DFT results

Hg2SnPbP4 (mercury tin lead phosphide) [I-4, #82] was studied in N12, where its volume equals 25.7 Å³/atom.

La3CoSn [Pm-3m] (+1.6% biaxial strain in the (111) plane) was studied in r2SCAN, where its volume equals 30.2 Å³/atom.

MgCd2S2Se [I-4m2, #119] (+1.6% biaxial strain in the (001) plane) was studied in PET-MAD-S 1.6 (machine-learned potential), where its volume equals 25.7 Å³/atom.

Within LDA, CaF2-type NiSi2 is found to have a volume of 12.8 Å³/atom. In the lab, it shows a volume of 13.17 Å³/atom (diffraction).

Within HISS, MgHg3ZnTe5 (magnesium mercury zinc telluride) [R3m, #160] (at 6 GPa) is found to have a volume of 29.8 Å³/atom.

Within PET-MAD-S 1.6 (machine-learned potential), La2HfO5 (lanthanum hafnium oxide) [Cmcm, #63] is found to have a volume of 17.5 Å³/atom.

Within PBEsol, Rb3K3Hg3Te2Se [Imm2, #44] is found to have a volume of 34.6 Å³/atom.

Within r2SCAN, the Ti-Ag-Ga compound Ti3Ag2Ga [P4/mmm, #123] is found to have a volume of 16.3 Å³/atom.